First-principles data

| Compound | Symmetry | Theory | Shear modulus G [GPa] | Young's modulus E [GPa] | Poisson's ratio | Density [g/cc] | Inverse volume compressibility [GPa] | Universal anisotropy index (5G_V/G_R + K_V/K_R − 6) | lab value |
|---|---|---|---|---|---|---|---|---|---|
| MnFeAl2 | I4/mmm | r2SCAN | 69.9 | 175 | 0.25 | 5.11 | 119 | 3.0 | - |
| intermetallic Er3Ir3Ga8 | No. 71 | r2SCAN | 59.6 | 152 | 0.28 | 11 | 113 | 0.20 | - |
| intermetallic CuAu7Al2 | No. 139 | r2SCAN | 19.1 | 54.5 | 0.43 | 14.2 | 129 | 5.1 | - |
| scandium zirconium selenide ScZrSe2 | No. 44 | r2SCAN | 68.1 | 168 | 0.23 | 6.00 | 104 | 0.15 | - |
| GaCr4C2As | No. 187 | r2SCAN | 89.5 | 223 | 0.25 | 6.54 | 148 | 0.10 | - |
| iron zirconium oxide Fe2ZrO5 | No. 63 | r2SCAN+U | 64.8 | 172 | 0.33 | 4.73 | 168 | 0.53 | - |
| Ti3SiC | No. 63 | r2SCAN | 114 | 280 | 0.23 | 4.51 | 172 | 0.58 | - |
| chromium arsenate (CrAsO4) | No. 65 | r2SCAN+U | 138 | 347 | 0.26 | 5.55 | 236 | 1.8 | - |
| copper magnesium tin sulfide CuMg3Sn2S8 | No. 44 | r2SCAN | 22.7 | 61.4 | 0.35 | 3.60 | 69.0 | 0.47 | - |
| X2 phase yttrium orthosilicate | - | r2SCAN | 62.7 | 155 | 0.24 | 4.43 | 96.1 | 0.59 | shear modulus 47 GPa (X2, ceramic), Young's modulus 155 GPa (polycrystal, impulse excitation), Poisson's ratio 0.31 (polycrystal, impulse excitation), density 4.54 g/cm³, bulk modulus 108 GPa (polycrystal, impulse excitation) |
| Au2SrGeSe2S2 | No. 5 | r2SCAN+rVV10 | 7.2 | 20.2 | 0.40 | 6.40 | 31.0 | 17 | - |
| intermetallic Mg2CuZn3 | No. 166 | r2SCAN | 57.9 | 141 | 0.22 | 5.55 | 84.9 | 0.22 | - |
| manganese gold nitride Mn3AuN | No. 221 | r2SCAN | 91.5 | 229 | 0.25 | 9.63 | 152 | 0.00 | - |
| ordered Hf0.25Zr0.5Ti0.25 | No. 119 | r2SCAN | 32.7 | 87.6 | 0.34 | 7.84 | 91.4 | 2.8 | - |
| lanthanum titanium oxide La2Ti3O9 | No. 2 | r2SCAN | 39.2 | 107 | 0.36 | 5.07 | 127 | 1.6 | - |
| Zr5AlSn3 | P63/mcm | r2SCAN | 73.3 | 181 | 0.23 | 7.19 | 113 | 0.03 | - |